Simulation summary

Ca3Hg2P4 [C2/m], on the lattice of Ca3Zn2P4 by DFT-PBEsol → density of states within about 0.2 eV of the Fermi level 0.121 states/eV per atom
RbBaF3 [R3c] by DFT-HSE06 → computed band gap 7.57 eV
Sn2SSe2Te [P3m1] by rev-vdW-DF2 → bulk modulus 35 GPa
ReRuRhGe [F-43m, #216] by DFT-r2SCAN → formation energy 0.36 eV/atom
H6O2ICl [R3m, #160] by vdW-DF-C09 (remark: doubtful: it relaxed to a cell whose proportions differ from the given one's by over 8%) → bulk modulus 17 GPa
PtMn [P4/mmm] by DFT-HSE06 → volume 15.3 Å³/atom; vs measured: volume = 13.79 Å³/atom (diffraction)
ScGaAl2N4 [P4mm, #99], external pressure of 2 GPa by DFT-r2SCAN → lattice constant a 2.999 Å, lattice constant c 8.343 Å, density 4.971 g/cm³, mean distance to the nearest neighbour 2.002 Å, shortest distance from Al to its first shell of neighbours 1.936 Å, longest distance from Al to its first shell of neighbours 2.121 Å
MgCu2SiS4 [I-42m] by PET-OMAD-S (machine-learned potential) → bulk modulus 81 GPa